Computed values

Ti<sub>2</sub>NbN<sub>3</sub>(001) (Immm) (film thickness 13.6 Å) was studied in PET-OMat-S (machine-learned potential), where its surface energy equals 2.36 J/m2.
orthorhombic nickel monogermanide(001) (Pnma) (film thickness 5.8 Å) was studied in MACE-MPA-0 (machine-learned potential), where its surface energy equals 1.21 J/m2.
Mg6Cu16Si7-type Mn<sub>6</sub>Ni<sub>16</sub>Ge<sub>7</sub> was studied in PBEsol (remark: doubtful: the average over energy may be far from the value at the Fermi level itself, and can even change the other way), where its spin polarisation near the Fermi level equals -11.89 %.
Within LAK, WMo<sub>3</sub>N<sub>4</sub> (P-3m1) is found to have a density of states within about 0.4 eV of the Fermi level of 0.361 states/eV per atom.
Within r2SCAN+rVV10, TiCoCuAl (P4mm) is found to have a density of states within about 0.2 eV of the Fermi level of 0.629 states/eV per atom and a mean Fermi velocity of 3.111 10⁵ m/s.
Within vdW-DF-cx, boron nitride(110) (F-43m) (film thickness 7.6 Å) is found to have an ionization energy of 6.71 eV.
MoCo<sub>2</sub>B<sub>4</sub> (Immm) was studied in PET-OMat-S (machine-learned potential), where its volume equals 8.2 Å³/atom. In the lab, MoCo2B4 (Immm) shows a volume of 8.34 Å³/atom (diffraction).
Within TPSS, InGa<sub>2</sub>Al<sub>2</sub>As<sub>5</sub>(010) (Imm2) (film thickness 8.1 Å) (remark: doubtful: it includes the strain energy of another functional's geometry) is found to have a surface energy of 0.58 J/m2.
Within PBE+D3, SnGe<sub>5</sub> (P3m1) is found to have a density of states within about 0.2 eV of the Fermi level of 0.065 states/eV per atom.
Within PBE, Co substituting for Cu in AgCu2Al (Cmmm) (1 in 16) is found to have a lattice constant a of 5.570 Å, a lattice constant b of 7.007 Å, a lattice constant c of 2.897 Å, a mean distance from the doped site to its 12 nearest neighbours of 2.700 Å and a change in volume per atom of -0.440 %.
Within GFN1-xTB (tight binding), In<sub>3</sub>P<sub>2</sub>As (I-4m2) is found to have an elastic constant C44 of 26.01 GPa, a Poisson's ratio (Hill average) of 0.351, a longitudinal speed of sound in a polycrystal of 4.280 km/s, a transverse speed of sound in a polycrystal of 2.051 km/s and an elastic Debye temperature of 228.7 K.
Within PBE, Re<sub>2</sub>SiGe (P2<sub>1</sub>) is found to have a density of states within about 0.2 eV of the Fermi level of 0.681 states/eV per atom.
CsKPb2Br6 (Amm2) was studied in PBE+D3(BJ), where its mean electron effective mass equals 0.27 m_e.
An atomically thin sheet of indium tribromide (C2/m) (1-layer) was studied in LDA (remark: doubtful), where its mean electron effective mass equals 0.73 m_e.
Within r2SCAN, CuInSn<sub>2</sub>O<sub>6</sub> (R3) is found to have a density of states within about 0.4 eV of the Fermi level of 0.131 states/eV per atom.
Within PBEsol, a neutral O monovacancy (V<sub>O</sub>) in lead molybdenum oxide (C2/c) (24-atom host supercell, chemical potentials taken from the elemental phases) is found to have a formation energy of 5.28 eV.
Within PBEsol, Si substituting for Ga in wurtzite GaAs (P63mc) (1 in 18) is found to have a lattice constant a of 4.016 Å, a lattice constant c of 6.597 Å, a mean distance from the doped site to its 4 nearest neighbours of 2.403 Å and a change in volume per atom of 0.101 %.
FeB-type titanium monosilicide(010) (film thickness 3.6 Å) was studied in PBEsol, where its surface energy equals 2.22 J/m2.
LiCaAlF6 (P312) was studied in PET-OMAD-S (machine-learned potential), where its volume equals 11.6 Å³/atom. Experimentally, LiCaAlF6 (P-31c) has a volume of 11.57 Å³/atom (diffraction).
Within PBE, B<sub>3</sub>N<sub>2</sub>As(100) (Imm2) (film thickness 8.6 Å) is found to have a surface energy of 0.12 J/m2.
C substituting for N in InGaNAs (R3m) (25% C) was studied in PBEsol+SOC, where its density of states within about 0.4 eV of the Fermi level equals 0.242 states/eV per atom.
Within PBEsol, CaF2-type cobalt disilicide is found to have a volume of 12.5 Å³/atom. Experimentally, it has a volume of 12.87 Å³/atom (diffraction).
Ga<sub>2</sub>Al<sub>3</sub>As<sub>4</sub>Sb (R3m) was studied in PBEsol, where its volume equals 24.1 Å³/atom.
B substituting for Si in Si4C3Ge (P-43m) (1 in 32) was studied in PBE (remark: doubtful), where its density of states within about 0.4 eV of the Fermi level equals 0.172 states/eV per atom.